Q: What does PBEsol give for diffusion of the pair of substitutional Cu and a vacancy on N sites along the Σ3 (112)[1-10] symmetric tilt grain boundary in rock-salt TiN (remark: not checked against measurements)?
A: The migration barrier (along [1-10]) is 2.58 eV.

Q: What does LAK + defect scattering theory give for Mg_Rh in RhAl (#221) (remark: not checked against measurements)?
A: The residual resistivity in the dilute limit is 8.41 μΩ cm per at.%.

Q: What does HSE06-D3(BJ)//r2SCAN+rVV10 give for the reaction Si-H* + AcOH → Si-OAc* + H2 (AcOH = acetic acid) on Si(100)-(2×1), with one H on each dimer atom (1.18 nm² cell) (remark: r2SCAN+rVV10 missed its lab check on barriers)?
A: The activation barrier (from the adsorbed state) is 1.19 eV and the transition-state energy (relative to the separated reactants) is 0.83 eV.

Task: estimate the rev-vdW-DF2 result for the band of the rock of CH3 bonded to C (mixed with the wag of CH2 bonded to C and Si; C-C stretch of CH2 bonded to C and Si; the higher in wavenumber of 2 such; one mode per cell) at the reacting site after the step O-H* + Si(nPr)Cl3 → O-Si(nPr)Cl2* + HCl on α-cristobalite SiO2(101) with 4.9 single silanols per nm² (1.6 nm² cell) (remark: not checked against measurements; the product may have lower forms).
Answer: infrared intensity (per cell, field normal to the surface) 0.1 km/mol

Q: What does HSE06 on r2SCAN geometries give for an O atom (bonded to 1 In and 3 Zn; to 1 In and 2 Zn without the defect; 2.89 Å from the defect) at interstitial H (charge -1; as a hydroxyl; nearest metals Zn at 2.2 Å, Zn at 2.4 Å, In at 2.8 Å, Ga at 2.9 Å and Zn at 3.1 Å) in amorphous InGaZnO₄ (remark: such values missed their lab check; a learned potential made the glass; metals trap two of the electrons, and in HSE06 such forms are almost never as stable as charge +1; includes a lasting rearrangement of the glass; the sign means little, as η is near 1)?
A: The quadrupole coupling C_Q of ¹⁷O is 2.40 MHz.

Task: estimate the r2SCAN+rVV10 result for wurtzite AlN with O on 12.5% of the anion sites and compensating vacancies on 4.17% of the cation sites (stress-free, Al46N42O6 cell).
Answer: mean Bader charge of Al 2.51 e, mean Bader charge of N -2.50 e and mean Bader charge of O -1.74 e

Task: estimate the a collision-limit estimate on ωB97M(2)//PBE0-D3(BJ) result for the gas-phase reaction SiEtF3 → SiEtF2 + F (remark: not checked against measurements).
Answer: log10 of an upper bound on the high-pressure rate constant in s⁻¹ (200 °C) -57.4, log10 of an upper bound on the high-pressure rate constant in s⁻¹ (300 °C) -44.4 and log10 of an upper bound on the high-pressure rate constant in s⁻¹ (400 °C) -35.2

Q: What does LC-ωPBE-D3(BJ)/SMD//B3LYP-D4 give for the aqueous reaction SiF3(OSiF3) + H2O → SiF3(OH) + SiF3(OH) (undissociated molecules at 1 mol/L in pure water, no explicit solvent) (remark: checked against only a few measurements)?
A: The Gibbs energy of reaction at 25 °C is -13.9 kJ/mol.

Task: estimate the B3LYP-D4/C-PCM with no outer waters result for aqueous [In(CH4N2O)(H2O)5]³⁺ (octahedral, singlet, ligand bound by 1 carbonyl O; ligand, in any protonation state: urea).
Answer: bond length from In to the ligand's carbonyl O 2.123 Å, shortest bond length from In to water 2.196 Å and longest bond length from In to water 2.224 Å

Task: estimate the r2SCAN result for a Zn atom (bonded to 4 O at 1.89 to 1.98 Å) in amorphous indium zinc oxide with an atomic In:Zn ratio of 1:5 (defect-free, quenched sample 1) (remark: such values missed their lab check; a learned potential made the glass).
Answer: quadrupole coupling C_Q of ⁶⁷Zn -13.1 MHz and field-gradient asymmetry η 0.88

Q: What does HSE06+D3(BJ) give for an S vacancy near the interface of amorphous Al2O3 on monolayer MoS2 (1.5 Å into the monolayer MoS2 from interface 2, at a site bonded to 3 Mo) (remark: one site in one model; this method missed its lab check)?
A: The isotropic Mo-95 hyperfine coupling of the atom with the most spin (charge state -2) is 35.4 MHz.

Task: estimate the scalar-relativistic LDA result for the isolated neutral Mg–La diatomic system (lowest electronic state found, relative to the separate atoms) (remark: not checked against measurements).
Answer: interaction energy (1.2 Å apart) 60.81 eV, interaction energy (1.3 Å apart) 43.95 eV, interaction energy (1.4 Å apart) 31.12 eV, interaction energy (1.5 Å apart) 21.93 eV, interaction energy (1.6 Å apart) 15.28 eV and interaction energy (1.8 Å apart) 7.507 eV

Q: What does optB88-vdW//rev-vdW-DF2 give for H transfer from Co(acac)2* to the Co(0001) surface to give Co(CH₃C(O)CHC(CH₂)O)(acac)* + H* (acac: acetylacetonate) (remark: the same calculation in rev-vdW-DF2 missed its lab check; it probably has a faster way to split)?
A: The activation barrier from the adsorbed reactant is 0.43 eV and the energy of the transition state relative to the gas-phase reactant is -2.08 eV.

Q: What does ωB97M-V//ωB97X-D3(BJ) give for the gas-phase dissociation InMe2(SiCl3)⁻ → InMe2 + SiCl3⁻ (remark: not checked against measurements)?
A: The dissociation energy at 0 K is 1.14 eV.

Q: What does r2SCAN give for HfMo₂ (#227)?
A: The lattice constant a is 7.548 Å.
Measurements on it find a = 7.545 Å (diffraction).

Task: estimate the r2SCAN+rVV10 result for RuO4 adsorbed on bare Mo(110) (coverage 0.89 per nm², reacted: split into RuO (on Mo) and 3 × O (on Mo), 3 Ru-O bonds opened) (remark: this method missed its lab check; other products may be lower).
Answer: reactive adsorption energy from the gas (negative if exothermic) -13.07 eV